DFT results

BC8 germanium (-3% equibiaxial strain in (111)) was studied in GFN1-xTB (tight binding), where its average DOS within approximately ±0.2 eV of the Fermi level equals 0.211 states/eV per atom, its E(ε) − E(0) equals 15.40 meV/atom and its average in-plane normal stress (+ tensile, − compressive) equals -3.622 GPa.

Within GFN1-xTB (tight binding), PbSi$_4$C$_3$Ge$_2$ [R3m, #160] (under 8 GPa) is found to have an average volume per atom of 14.9 Å3/atom.

GaInSc$_2$O$_6$ [R3, #146] (-1% equibiaxial strain in (11$\bar{2}$0)) was studied in DFT (PBEsol) (remark: doubtful), where its directionally averaged hole effective mass (harmonic mean) equals 1.877 m₀.

Mo$_2$W$_2$SeTe$_7$ [Pm, #6] was studied in PBE+D3(BJ), where its formation energy equals -0.21 eV atom⁻¹.

Within DFT (PBEsol), technetium trioxide [Pm$\bar{3}$m, #221] (remark: doubtful) is found to have an average DOS within approximately ±0.2 eV of the Fermi level of 0.243 states/eV per atom.

Ba3SrO4 [Pm-3m] (+0.75% shear strain between [110] and [001]) was studied in DFT (PBE), where its ⟨d$_{NN}$⟩ equals 2.752 Å, its distance from oxygen to the closest atom in its first coordination shell equals 2.752 Å and its distance from O to its farthest first-shell neighbor equals 2.752 Å.

Within revPBE, AuPd [R$\bar{3}$m, #166] (+1.5% equibiaxial strain in (0001)) is found to have a theoretical band gap of 0.00 eV.

AlBiSc$_2$O$_6$ [R3, #146] (+1% strain applied along the [0001] axis) was studied in DFT (PBEsol), where its mean ε$_{trans}$ equals -0.261 %.

AlCu$_2$Rh [P2/m, #10] (using the NiCu$_2$Al cell parameters) was studied in DFT (PBE), where its ⟨d$_{NN}$⟩ equals 2.519 Å and its mean distance between the rhodium site and the 12 closest atoms equals 2.591 Å.

Within DFT-LDA, Ni$_2$Co$_3$Si$_{10}$ [C2/m, #12] (remark: doubtful: it includes the strain energy of another functional's geometry) is found to have a formation energy of -0.59 eV atom⁻¹.

A two-dimensional crystal of bismuth sulfide (in-plane ε$_{xx}$ = ε$_{yy}$ = +3.6%) was studied in SevenNet-0 (machine-learned potential) (remark: without LO-TO splitting), where its highest Γ-point phonon frequency equals 229 1/cm.

Nb$_2$ZrHfO$_8$ [P$\bar{4}$m2, #115] (+2% equibiaxial strain in (001)) was studied in PET-MAD-S 1.6 (machine-learned potential), where its E(ε) − E(0) equals 15.30 meV/atom and its average in-plane normal stress (+ tensile, − compressive) equals 11.16 GPa.

RuCu3Al8 [C222] (+2% biaxial strain in the (010) plane) was studied in DFT (PBE), where its average DOS within approximately ±0.4 eV of the Fermi level equals 0.404 states/eV per atom.

Ag2AuSn [Pmm2] was studied in MACE-MPA-0 (machine-learned potential), where its average volume per atom equals 19.5 Å3/atom.

Within DFT (PBE), AuNaSe [P4/nmm, #129] is found to have a formation energy of -0.46 eV atom⁻¹.

antifluorite potassium telluride (under 3 GPa) was studied in DFT (r2SCAN), where its average volume per atom equals 39.3 Å3/atom. Measurements on K2Te (Fm-3m) at ambient pressure find a volume of 46.50 Å³/atom (diffraction).

half-Heusler MnCoSb was studied in DFT (PBE), where its magnetic moment per atom equals 1.00 μB/atom. In the lab, it shows a saturation moment per atom of 1.4 μB (C1b).

Within DFT (PBE), ordered Pt$_2$Ge$_{0.5}$Sn$_{0.5}$ [P$\bar{6}$m2, #187] (remark: doubtful: it includes the strain energy of another functional's geometry) is found to have a formation energy of -0.22 eV atom⁻¹.

Cr$_4$AlCuS$_8$ [F$\bar{4}$3m, #216] was studied in DFT (r2SCAN), where its magnetic moment per atom equals 0.86 μB/atom.

WMo7Ir5Pt3 [Pm] (+2% uniaxial strain along [001]) was studied in MACE-MPA-0 (machine-learned potential), where its E(ε) − E(0) equals 6.603 meV/atom and its σ$_{uniaxial}$ (tensile > 0) equals 6.895 GPa.

HfSeTe [C2/m] (Cm order with 58% unlike pairs) was studied in DFT (r2SCAN) (remark: doubtful: it includes the strain energy of another functional's geometry), where its ΔE vs. P3m1 order equals -5.875 meV/atom.

Within DFT (r2SCAN), zinc sulfate [F$\bar{4}$3m, #216] is found to have a m$_e$* of 0.52 m₀.

Within GLLB-SC, ilmenite-type LiTaO3 [R-3] is found to have a directionally averaged hole effective mass (harmonic mean) of 2.129 m₀.

Within PET-OMat-S (machine-learned potential), Al$_3$Ga$_4$Sb$_7$ [R3m, #160] is found to have a lowest optical phonon frequency at Γ (imaginary shown as negative) of 25.79 1/cm.

ordered Mg$_{0.5}$Cd$_{0.5}$Te [P$\bar{4}$m2, #115] (+1.2% strain applied along the [001] axis) was studied in PBE0@PBE, where its theoretical E$_g$ (direct) equals 2.922 eV.

Within optB88-vdW, indium nitride [F$\bar{4}$3m, #216] is found to have an average volume per atom of 16.5 Å3/atom. Experiment gives InN (P63mc) a volume of 15.39 Å³/atom (diffraction).

Within rVV10, cobalt chloride [C2/m, #12] is found to have an average volume per atom of 20.7 Å3/atom. Measurements on CoCl2 (R-3m) find a volume of 21.09 Å³/atom (diffraction).

InGaAl2S6 [Pm] was studied in DFT (PBEsol), where its formation energy equals -0.80 eV atom⁻¹.

IrRhO$_4$ [Cmmm, #65] (under 16 GPa) was studied in DFT (PBE), where its average volume per atom equals 10.2 Å3/atom.

In$_2$Na$_2$GeS$_6$ [Cc, #9] (+1.6% strain applied along the [001] axis) was studied in DFT (PBEsol), where its unit cell dimension a equals 12.01 Å, its cell parameter along the b axis equals 7.879 Å, its lattice parameter c equals 12.47 Å, its volumetric mass density equals 3.219 g/cm³, its ⟨d$_{NN}$⟩ equals 2.408 Å and its distance from germanium to the closest atom in its first coordination shell equals 2.218 Å. Experimentally, In2Na2GeS6 (Cc) has a = 12.165, b = 7.821, c = 12.236 Å (single crystal, 293 K, single-crystal X-ray diffraction, on the paper's own axes). Experimentally, unstrained In2Na2GeS6 (monoclinic, Cc) has a density of 3.255 g/cm³ (from X-ray cell).

ordered CoGa$_{0.5}$Al$_{0.5}$ [P4/mmm, #123] (+3% [110] uniaxial strain, lateral dimensions fixed) was studied in DFT-LDA, where its theoretical band gap equals 0.00 eV.

Within DFT (PBEsol), TiTaRu2 [Fm-3m] (remark: without LO-TO splitting) is found to have a highest Γ-point phonon frequency of 219 1/cm.